Al2SeS, sheet / RPBE / ionization potential (IP) 5.90 eV
InBr, sheet / rSCAN / ionization potential (IP) 5.24 eV
LiOH (space group P4/nmm), sheet, 3 layers / r2SCAN+D4 / ionization potential (IP) 5.23 eV
ordered In0.5Ga0.5P0.5As0.5 (space group Cm), (010)-oriented surface, 10.2 Å film / r2SCAN meta-GGA / ionization potential (IP) 5.30 eV
AlN, (001) film, about 8 Å thick / rSCAN / ionization potential (IP) 5.03 eV
Ga3P2As (space group I-4m2), (100)-oriented surface, 3.9 Å film / HSE06@PBE / ionization potential (IP) 5.72 eV
HfTiS4 (space group Cmmm), (010) surface, 8.4 Å film / DFT (PBEsol) / ionization potential (IP) 6.26 eV
ordered In0.5Ga0.5S (space group R3m), sheet, 1 layer / HSE06@PBE (remark: doubtful) / ionization potential (IP) 7.03 eV
WZ AlAs, (11-20)-oriented surface, 8.0 Å film / DFT (PBE) / ionization potential (IP) 5.43 eV; vs measured: AlAs (F-43m): ionisation energy = 6 eV
ordered Sn0.5Ge0.5SSe (space group P2/m), sheet, 2 layers / HSE03 / ionization potential (IP) 6.15 eV
TiO2, (001) film, about 9 Å thick, with S for the outermost O / DFT (PBE) / ionization potential (IP) 6.13 eV
Ge4H, sheet / HSE06 hybrid DFT / ionization potential (IP) 4.65 eV
ZrO2, (100) film, about 9 Å thick, with Sn for the outermost Zr / BLYP / ionization potential (IP) 5.64 eV
BiSbSe2Te, neutral Se antisite on the Te site (SeTe) (next to 2 Bi and 4 Sb) in a sheet, 20-atom cell / DFT-LDA / ionization potential (IP) 5.73 eV
PbCl2, sheet / RPBE / ionization potential (IP) 7.20 eV
Cd3Be2S4Te (space group I-4m2), (100)-oriented surface, 3.9 Å film / r2SCAN+D3(BJ) / ionization potential (IP) 4.54 eV
Ga2Al3As5 (space group R3m), (11-20) surface, 6.1 Å film / DFT (PBEsol) / ionization potential (IP) 5.17 eV
Bi2Te3 (space group R-3m), sheet, 1 layer / TPSS / ionization potential (IP) 5.43 eV; vs measured: Bi2Te3 (R-3m): ionisation energy = 5.3 eV (photoemission threshold)
BaTeS2 (space group P-42_1m), (100)-oriented surface, 3.6 Å film / DFT (PBEsol) / ionization potential (IP) 4.43 eV
GeSiO4 (space group C2221), (110) surface, 15.0 Å film / r2SCAN meta-GGA / ionization potential (IP) 8.61 eV
In12TeSe10S, sheet / LAK (remark: doubtful) / ionization potential (IP) 6.24 eV
HfCdO3 (space group R3c), (11-20)-oriented surface, 5.5 Å film / r2SCANh / ionization potential (IP) 6.67 eV
zinc-blende InP, (110)-oriented surface, 8.3 Å film / DFT (PBEsol) / ionization potential (IP) 5.23 eV; vs measured: ionisation energy = 5.85 eV ((110) face, photoemission)
MgCaS2 (space group R-3m), (10-10)-oriented surface, 6.7 Å film / DFT-LDA / ionization potential (IP) 5.01 eV
alpha-SnSe (space group Pnma), sheet, 1 layer / DFT-LDA / ionization potential (IP) 4.63 eV; vs measured: SnSe (orthorhombic (GeS-type, Pnma)): ionisation energy = 4.92 eV ((100) face, XPS secondary cut-off)
Sn3CdO4 (space group Amm2), sheet, 2 layers / r2SCAN meta-GGA (remark: doubtful) / ionization potential (IP) 5.21 eV
ZnSiN2 (space group R3m), (11-20)-oriented surface, 6.2 Å film / DFT (PBE) / ionization potential (IP) 5.63 eV
ordered InP0.6Sb0.4 (space group R3m), (11-20)-oriented surface, 6.5 Å film / PBE0 / ionization potential (IP) 5.63 eV
ordered W0.5Mo0.5S1.5Se0.5 (space group Cm), sheet, 1 layer / DFT (PBE) (remark: doubtful) / ionization potential (IP) 5.87 eV
zincospiroffite (Zn2Te3O8), (001)-oriented surface, 17.3 Å film / DFT (PBE) / ionization potential (IP) 5.80 eV
Sn2GeSe6 (space group C2/m), sheet, 1 layer / PBEsol+D3(BJ) / ionization potential (IP) 5.81 eV
PbSe, (001) film, about 9 Å thick, with Mg for the outermost Pb / DFT (PBEsol) / ionization potential (IP) 5.04 eV